Simulation summary

| Compound | Symmetry | Case | Theory | Remark | Result | lab value |
|---|---|---|---|---|---|---|
| W2NbCN2 | P-6m2, hexagonal | -2.4% biaxial strain parallel to (0001) | PET-OMAD-S (machine-learned potential) | - | volume 10.0 Å³ per atom | - |
| HfZn4SiO8 | I-4, tetragonal | - | GGA-PBEsol | - | lowest optical phonon at the zone centre (negative if imaginary) 78.53 cm⁻¹ | - |
| WAs2 | C2/m | +3% uniaxial strain along [100] | GGA-PBE | - | volume 17.6 Å³ per atom | - |
| Sr2H2ClBr | P4mm, tetragonal | external pressure of 16 GPa | GGA-PBEsol | - | lowest optical phonon at the zone centre (negative if imaginary) 112.8 cm⁻¹; mean electronic relative permittivity 4.484; long-wavelength refractive index (mean over directions) 2.117; birefringence (extraordinary less ordinary index) 0.017 | - |
| Ni2Ag2F7 | C2/m | - | PBE+U | - | calculated gap between filled and empty bands at the mesh's k-points, which can be wider than the band gap (0 if under 0.1 eV) 0.00 eV | - |
| rock-salt AlN | - | - | PBEsol+D3(BJ) | doubtful: it includes the strain energy of another functional's geometry | energy relative to the wurtzite structure 40.34 meV/atom | - |
| Pt8GeSi7 | Pm, monoclinic | - | MACE-MPA-0 (machine-learned potential) | without LO-TO splitting | highest zone-center phonon 369 cm⁻¹ | - |
| FeGeO3 | C2/c, monoclinic | - | PET-OMat-S (machine-learned potential) | doubtful: it relaxed to a cell whose proportions differ from the given one's by over 8% | volume 11.9 Å³ per atom | volume = 11.36 Å³/atom (diffraction) |
| W2GeSiTe8 | Pmmm, orthorhombic | - | PET-OMAD-S (machine-learned potential) | without LO-TO splitting | highest zone-center phonon 261 cm⁻¹ | - |
| Sn2ZnCdO6 | R3, rhombohedral | -1% [11-20] uniaxial strain | DFT-LDA | - | volume 11.9 Å³ per atom | - |
| Mo3WN4 | P63mc, hexagonal | -1% biaxial strain parallel to (0001) | GGA-PBEsol | - | density of states within about 0.4 eV of the Fermi level 0.407 states/eV per atom; energy relative to the unstrained cell 4.012 meV/atom; mean in-plane stress, positive in tension -6.907 GPa | - |
| Co3Rh | Cmmm, orthorhombic | +1.6% biaxial strain parallel to (010) | MACE-MPA-0 (machine-learned potential) | - | energy relative to the unstrained cell 5.018 meV/atom; mean in-plane stress, positive in tension 3.896 GPa | - |
| TaZrSi4 | C2/m, monoclinic | - | WC | - | density of states within about 0.4 eV of the Fermi level 0.402 states/eV per atom | - |
| LiAgSb2F12 | R-3m, rhombohedral | - | GGA-PBEsol | - | calculated smallest direct gap 1.783 eV | - |
| AgRbCl2 | P4/mmm, tetragonal | - | GGA-PBEsol | - | volume 27.0 Å³ per atom | - |
| Ni4PdAuMn2 | Pmmm, orthorhombic | - | DFT-LDA | doubtful: it includes the strain energy of another functional's geometry | formation energy 0.02 eV per atom | - |
| AlInScN3 | P3m1, trigonal | +1% biaxial strain parallel to (0001) | r2SCANh | - | calculated smallest direct gap 3.546 eV | - |
| KLaHf2O6 | Amm2 | - | GGA-PBEsol | - | hole mass (harmonic mean over directions) 1.354 m_e | - |
| ZnCdMg2O4 | P3m1, trigonal | P3m1 atomic arrangement with 40% mixed pairs | GGA-PBEsol | - | lattice constant a 3.325 Å; lattice constant c 10.78 Å; density 4.673 g/cm³; mean distance to the nearest neighbour 1.993 Å | - |
| AlCuTe2 | R-3m, rhombohedral | - | PET-MAD-S 1.6 (machine-learned potential) | without LO-TO splitting | highest zone-center phonon 267 cm⁻¹ | - |
| Ti4CN3 | Pmmm, orthorhombic | external pressure of 3 GPa | GGA-PBEsol | - | density of states within about 0.4 eV of the Fermi level 0.353 states/eV per atom | - |
| Nb2TaC3 | R32, rhombohedral | - | PET-MAD-S 1.6 (machine-learned potential) | - | volume 11.6 Å³ per atom | - |
| IrLaSi3 | I4mm, tetragonal | -3% biaxial strain parallel to (001), zero out-of-plane strain | GGA-PBEsol | - | lowest optical phonon at the zone centre (negative if imaginary) 124.3 cm⁻¹ | - |
| Ru3W4Ta | Cmmm, orthorhombic | in the unit cell of TaW4Mo3 | r²SCAN | - | mean distance to the nearest neighbour 2.734 Å; mean distance from the Ru site to its 8 nearest neighbours 2.748 Å | - |
| BiSb | P21/m, monoclinic | uniaxial strain ∥ [001]: -3%, transverse dimensions constant | PBE+D3 | doubtful | energy relative to the unstrained cell 10.33 meV/atom | - |
| Al2GaInSb4 | Cm, monoclinic | +0.5% [001] uniaxial strain | RPBE | - | calculated smallest direct gap 0.535 eV | - |
| SnTiSi2O8 | Pmmm | - | GGA-PBE | - | volume 9.9 Å³ per atom | - |
| TaPb2LaO6 | Fm-3m, cubic | - | SevenNet-0 (machine-learned potential) | - | lowest optical phonon at the zone centre (negative if imaginary) -209.7 cm⁻¹ | - |
| Mg2CaSb2 | P-3m1, trigonal | -1.2% [1-100] uniaxial strain | PBE0@PBE | - | calculated smallest direct gap 2.679 eV | - |
| TiZrSi4 | F222, orthorhombic | +2.4% biaxial strain parallel to (001) | GGA-PBE | - | lattice constant a 5.086 Å; lattice constant b 8.696 Å; lattice constant c 8.739 Å; density 4.320 g/cm³; mean distance to the nearest neighbour 2.613 Å; shortest distance from Si to its first shell of neighbours 2.593 Å | - |
| ReNbS2Se2 | P-6m2, hexagonal | - | DFT-LDA | doubtful: it includes the strain energy of another functional's geometry | formation energy -0.65 eV per atom | - |
| Sb3AsSe3 | R3m, rhombohedral | +2.4% [1-100] uniaxial strain | DFT-LDA | doubtful | hole mass (harmonic mean over directions) 0.729 m_e | - |